Crystal, Symmetry, Case, Theory, Remark, Result, experiment
CrP2, C2/m, "(100) surface, 17.6 Å film", DFT (PBEsol), -, N(E) within ~0.2 eV of E_F 0.369 states/eV per atom, -
TiNi2Cu, P4/mmm, "(110) surface, 10.7 Å film", DFT (PBEsol), -, N(E) within ~0.2 eV of E_F 0.461 states/eV per atom, -
Au5Sn, R32, "(10-10) surface, 8.8 Å film", optPBE-vdW, -, N(E) within ~0.2 eV of E_F 0.289 states/eV per atom, -
CaCo4As2, -, "(100) film, about 14 Å thick (on the ordered crystal's own axes), with Bi for the outermost As", vdW-DF-cx, -, N(E) within ~0.2 eV of E_F 1.176 states/eV per atom; near-E_F spin polarization -17.32 %; maximum local spin moment 0.984 Bohr magnetons, -
(100) ZrRhAg2 surface, "I4/mmm, #139", 5.7 Å film, DFT (PBEsol), -, N(E) within ~0.2 eV of E_F 0.685 states/eV per atom, -
(100) Sc5Sb4S surface, "I4/mmm, #139", 4.0 Å film, r2SCAN meta-GGA, -, N(E) within ~0.2 eV of E_F 0.418 states/eV per atom, -
(110) FeSi2 surface, "Fm-3m, #225", 3.8 Å film, r²SCAN+rVV10, -, N(E) within ~0.2 eV of E_F 0.423 states/eV per atom, -
(100) Tc2P3 surface, "C2/m, #12", 10.2 Å film, r2SCAN meta-GGA, -, N(E) within ~0.2 eV of E_F 0.505 states/eV per atom, -
(110) RhCo surface, "P4mm, #99", 3.7 Å film, DFT (PBEsol), -, N(E) within ~0.2 eV of E_F 1.815 states/eV per atom; near-E_F spin polarization -20.04 %; maximum local spin moment 1.915 Bohr magnetons, -
(110) La2AgCu surface, "P4/mmm, #123", 7.9 Å film, DFT (PBEsol), -, N(E) within ~0.2 eV of E_F 1.205 states/eV per atom, -
ScAuAg, I4mm, "(110) surface, 9.9 Å film", r2SCAN meta-GGA, -, N(E) within ~0.2 eV of E_F 0.568 states/eV per atom, -
Zr4FeAg, -, "(110) film, about 9 Å thick", DFT (PBEsol), -, N(E) within ~0.2 eV of E_F 1.005 states/eV per atom, -
(100) Ag7In3 surface, "C2/m, #12", 21.9 Å film, HSE06 hybrid DFT, -, N(E) within ~0.2 eV of E_F 0.259 states/eV per atom, -
(11-20) TaNb2WC4 surface, "R3m, #160", 4.7 Å film, HSEsol, -, N(E) within ~0.2 eV of E_F 0.426 states/eV per atom, -
(100) Ca2In3 surface, "Fdd2, #43", 10.8 Å film, r2SCAN meta-GGA, -, N(E) within ~0.2 eV of E_F 0.604 states/eV per atom, -
(101) CaPd2Au4 surface, "I4/mmm, #139", 8.4 Å film, DFT (PBEsol), doubtful, N(E) within ~0.2 eV of E_F 0.380 states/eV per atom, -
(001) Ni3Si4 surface, "C2/m, #12", 17.9 Å film, HSE06 hybrid DFT, -, N(E) within ~0.2 eV of E_F 0.224 states/eV per atom, -
Y2CoAl, P4/mmm, -, HSE06 hybrid DFT, -, N(E) within ~0.2 eV of E_F 0.357 states/eV per atom; near-E_F spin polarization 6.57 %; maximum local spin moment 1.765 Bohr magnetons, -
Pd2Au6Al, "C2/m, #12", -, HISS, -, N(E) within ~0.2 eV of E_F 0.232 states/eV per atom, -
(100) BaAu2ZnIn surface, "I-4m2, #119", 4.5 Å film, DFT (PBEsol), -, N(E) within ~0.2 eV of E_F 0.606 states/eV per atom, -
CeAgAs2, P4/nmm, -, r2SCAN meta-GGA, -, N(E) within ~0.2 eV of E_F 1.824 states/eV per atom; near-E_F spin polarization 84.31 %; maximum local spin moment 0.388 Bohr magnetons, "CeAgAs2 (orthorhombic HfCuSi2 derivative, Pbcm): ordered moment 1 μB (powder, for Ce, neutron diffraction)"
Zr2TiNbN4, P4mm, "(110) surface, 8.9 Å film", r²SCAN+SOC, -, N(E) within ~0.2 eV of E_F 0.357 states/eV per atom, -
ZrWMoN2, "Cc, #9", -, r²SCAN+SOC, -, N(E) within ~0.2 eV of E_F 0.389 states/eV per atom, -
(010) Zr2Ru3PdSi3 surface, "Amm2, #38", 5.4 Å film, DFT (PBEsol), -, N(E) within ~0.2 eV of E_F 0.792 states/eV per atom, -
Zr2InAl, I-4m2, "(100) surface, 8.3 Å film", r²SCAN+D3(BJ)-ATM, -, N(E) within ~0.2 eV of E_F 0.751 states/eV per atom, -
(010) PdGaF6 surface, "P-1, #2", 3.7 Å film, r²SCAN+SOC, -, N(E) within ~0.2 eV of E_F 1.364 states/eV per atom, -
(010) ZrNbNiP surface, "P21/m, #11", 5.3 Å film, HISS, -, N(E) within ~0.2 eV of E_F 0.534 states/eV per atom, -
(001) Au3Cu2 surface, "C2/m, #12", 4.5 Å film, optB88-vdW, "doubtful: the k-mesh, or the interpolation on it, may be too coarse", N(E) within ~0.2 eV of E_F 0.275 states/eV per atom, -
(101) NiCuIn4 surface, "P4/mmm, #123", 14.3 Å film, OFR2, doubtful, N(E) within ~0.2 eV of E_F 0.478 states/eV per atom, -
ZrPdSn, Pnma, "(010) surface, 9.0 Å film", rev-vdW-DF2, -, N(E) within ~0.2 eV of E_F 0.836 states/eV per atom, -
(10-10) Mg3Y3Au2Cu surface, "P-62m, #189", 6.5 Å film, r2SCAN meta-GGA, -, N(E) within ~0.2 eV of E_F 0.877 states/eV per atom, -
(101) Ag9Cu surface, "P4/m, #83", 6.8 Å film, HSE06 hybrid DFT, "doubtful: the k-mesh, or the interpolation on it, may be too coarse", N(E) within ~0.2 eV of E_F 0.227 states/eV per atom, -